DFT results

NiPtSi (space group #156); r²SCAN+SOC; V/N: 13.4 Å3/atom
Al₃Li₂NiY₃ (space group #189); DFT-PBEsol; V/N: 19.7 Å3/atom
RbS₂Tl (space group #187); PET-OMat-S (machine-learned potential); V/N: 33.7 Å3/atom
AuTa₄ (space group #87); MACE-MPA-0 (machine-learned potential); V/N: 17.9 Å3/atom
CaCrF₆ (space group #148); DFT (r2SCAN); V/N: 14.3 Å3/atom; vs experiment: volume 14.54 Å³/atom (diffraction)
Rb2NaLiTe2 (space group P-4m2); PET-OMat-S (machine-learned potential); V/N: 35.9 Å3/atom
AlBiCdTe (space group #160); PET-OMAD-S (machine-learned potential); V/N: 32.9 Å3/atom
Al₃N₄Sc (space group #38); DFT (r2SCAN); V/N: 11.8 Å3/atom
GeSn (space group #166), under biaxial strain of -2% in the (0001) plane; DFT (r2SCAN); V/N: 28.3 Å3/atom
Cd₃Mg₃S₄Se₂ (space group #99); DFT (r2SCAN); V/N: 20.0 Å3/atom
GaInN₂Ti₆ (space group #225); DFT (LDA); V/N: 13.5 Å3/atom
CdLi₂SiTe₄ (space group #121); hybrid DFT (HSE06); V/N: 30.4 Å3/atom
CSi₃ (space group #31), under biaxial strain of -0.5% in the (100) plane; MS-B86bl; V/N: 14.8 Å3/atom
PtV₂Zn₅ (space group #21); HSE12s (remark: doubtful: the cell isn't fully relaxed); V/N: 15.3 Å3/atom
BeCd₂HgS₄ (space group #160); r²SCAN+rVV10+SOC; V/N: 22.3 Å3/atom
marcasite-type FeSe2 (space group Pnnm); PET-OMAD-S (machine-learned potential); V/N: 15.9 Å3/atom; vs experiment: volume 16.61 Å³/atom (diffraction)